DFT results

Formula	Symmetry	System	Method	Remark	Calculated band gap [eV]	expt.
chalcopyrite CuGaSe₂	-	-	PBE0	-	2.00	band gap = 1.69 eV (295 K, E0(A) transition)
In₄PAs₂Sb	R3m	-	HISS+SOC	-	0.00	-
ScAgCr2O8	I-4m2	at 5 GPa	HSE06 hybrid DFT	-	1.81	-
Al₄As₃Sb	Pmm2	at a pressure of 4.5 GPa	DSH	-	1.42	-
Ba2Sb2O5	P21/c	-	r2SCAN meta-GGA	-	2.16	-
Ru₂GaAl	Fm-3m	in the unit cell of Co₂GaAl	SCAN	-	0.00	-
InAlSb₂	P3m1	-2.25% (0001) biaxial strain	GW (G0W0@PBEsol)	-	0.94	-
RuPt	Pm-3m	-	rSCAN	-	0.00	-
WO₃	Pnma	-	HSE06 hybrid DFT	doubtful	1.71	WO3 (monoclinic, P21/c): band gap = 2.8 eV
WSeTe	C2/m	-2% (100) biaxial strain	SCAN	-	0.00	-
Zr₂NbCo₂	Immm	-	r2SCAN meta-GGA	-	0.00	-
NbAu	Cmme	-	HSE06 hybrid DFT	-	0.00	-